Task: estimate the r²SCAN result for Zr<sub>7</sub>Ni<sub>8</sub>AlAs<sub>8</sub> in #6.
Answer: theoretical density 7.85 g/cm^3, energy above the lowest-energy combination of other phases 109 meV/atom, cohesive energy 5.16 eV per atom and Fermi-level density of states 0.48 per eV per atom

Q: What does r²SCAN give for LiCu<sub>6</sub>O<sub>8</sub>F in #160?
A: The formation energy from the elements is -0.92 eV per atom.

Task: estimate the r²SCAN result for NaYIr<sub>3</sub>Si<sub>3</sub> in #129.
Answer: cell volume per atom 17.3 Å3/atom

Q: What does SCAN give for ordered CuAlTe<sub>0.25</sub>S<sub>1.75</sub> in #6?
A: The cell volume per atom is 19.2 Å3/atom.

Q: What does r²SCAN give for V<sub>Mn</sub><sup>×</sup> in LiMnPt<sub>2</sub> in #139?
A: The ΔM<sub>tot</sub> per vacancy is 4.63 μB.

Task: estimate the r2SCAN+rVV10 result for corundum-type Ga<sub>2</sub>O<sub>3</sub>.
Answer: theoretical density 6.46 g/cm^3 and cohesive energy 5.02 eV per atom
When it is measured, the density is 6.46 g/cm³ (α). When Ga2O3 (β, monoclinic, C2/m) is measured, the cohesive energy is 4.9031 eV per atom (0 K).

Q: What does r²SCAN give for ordered CuMn<sub>2</sub>Te<sub>0.5</sub>Se<sub>3</sub>S<sub>0.5</sub> in #166?
A: The modulus of rigidity is 22 GPa and the Young's modulus E is 60 GPa.

Q: What does r2SCAN+U give for NiThO3 in Pnma?
A: The magnetic moment per atom is 0.00 μB/atom.

Task: estimate the r²SCAN result for the (311) surface of CuNi2O4 in Fd-3m.
Answer: surface energy 1.25 J/m²

Q: What does r2SCAN+rVV10 give for Cu(BF<sub>4</sub>)F<sub>2</sub> in #12?
A: The highest magnetic moment on any atom is 1.14 μB, the saturation magnetization is 0.00 T and the energy change from FM to the most stable non-FM ordering is -153 meV per magnetic atom.

Task: estimate the r2SCAN+rVV10 result for Nb<sub>3</sub>SeS<sub>4</sub> in #156 (remark: the magnetic order is undecided).
Answer: highest magnetic moment on any atom 0.45 μB, saturation magnetization 0.09 T, modulus of the electron spin polarization P(E<sub>F</sub>) 56 % and energy change from FM to the most stable non-FM ordering 0.0 meV per magnetic atom

Task: estimate the r²SCAN result for Tl<sub>12</sub>Ru<sub>12</sub>O<sub>41</sub> in #156.
Answer: modulus of rigidity 81 GPa and Young's modulus E 208 GPa

Task: estimate the r²SCAN result for the (10-10) facet of Ti<sub>6</sub>ON in #163.
Answer: workfunction 3.17 eV

Q: What does r²SCAN give for the (410) facet of BaTm<sub>2</sub>O<sub>4</sub> in #62?
A: The surface energy is 1.25 J/m².

Q: What does r²SCAN give for KCuU<sub>2</sub>V<sub>2</sub>O<sub>12</sub> in #7?
A: The bulk modulus B is 45 GPa.

Q: What does r²SCAN give for the (100) surface of Zr3As3Te in I-43m?
A: The r2SCAN E<sub>ads</sub>(CO<sub>2</sub>, molecular) is -0.32 eV.

Q: What does GGA-PBEsol give for Vac<sub>O</sub><sup>×</sup> in Li<sub>3</sub>VO<sub>4</sub> in #121?
A: The ΔM<sub>tot</sub> per vacancy is 0.00 μB.

Task: estimate the r²SCAN result for Nb in #51.
Answer: cell volume per atom 18.1 Å3/atom
As measured, Nb (Im-3m) has a volume of 18.07 Å³/atom (diffraction).

Q: What does r²SCAN give for the (001) surface of Ni4B3 in C2221 (no spin)?
A: The surface energy is 2.19 J/m².

Task: estimate the r²SCAN result for Mn<sub>3</sub>Co<sub>8</sub>Si<sub>5</sub> in #221.
Answer: magnetic moment per atom 1.06 μB/atom

Q: What does r²SCAN give for La<sub>4</sub>MgSi<sub>4</sub> in #62?
A: The modulus of rigidity is 25 GPa and the Young's modulus E is 65 GPa.

Q: What does the RPA on formation and cohesion (on r2SCAN's orbitals) give for BaAl<sub>3</sub>Si in #129?
A: The formation energy from exact exchange plus RPA correlation (EXX+RPA) is -0.31 eV per atom and the RPA atomization energy per atom is 3.50 eV per atom.

Task: estimate the r²SCAN result for V<sub>7</sub>O<sub>8</sub> in #121.
Answer: magnetic moment per atom 0.00 μB/atom

Q: What does r2SCAN, from the Fermi surface give for Co<sub>3</sub>BeAl<sub>2</sub> in #123?
A: The ⟨ħω_p⟩ is 4.52 eV.

Task: estimate the r²SCAN result for KHf<sub>20</sub>HTe<sub>8</sub> in #6.
Answer: cell volume per atom 27.0 Å3/atom

Task: estimate the r²SCAN result for HfZnGa<sub>5</sub>P<sub>7</sub> in #21.
Answer: modulus of rigidity 40 GPa and Young's modulus E 105 GPa

Q: What does r2SCAN+rVV10 give for Ba<sub>4</sub>O<sub>3</sub> in #166?
A: The theoretical density is 5.49 g/cm^3, the energy above the lowest-energy combination of other phases is 45 meV/atom, the cohesive energy is 4.86 eV per atom and the Fermi-level density of states is 0.40 per eV per atom.

Q: What does r²SCAN give for MnCo<sub>2</sub>Zn in #225?
A: The formation energy from the elements is 0.01 eV per atom.

Task: estimate the r2SCANh result for Ag<sub>16</sub>Cd<sub>7</sub>PdGe<sub>8</sub>S<sub>32</sub> in #1.
Answer: cell volume per atom 22.8 Å3/atom

Task: estimate the r²SCAN result for Nb<sub>2</sub>MoGe in #131.
Answer: cell volume per atom 16.3 Å3/atom

Q: What does r²SCAN give for the (10-10) facet of Mn<sub>3</sub>Co<sub>2</sub>As<sub>5</sub> in #194?
A: The surface energy is 1.02 J/m².

Q: What does r²SCAN give for the (100) facet of Li<sub>2</sub>BaSiS<sub>4</sub> in #121?
A: The surface energy is 0.50 J/m².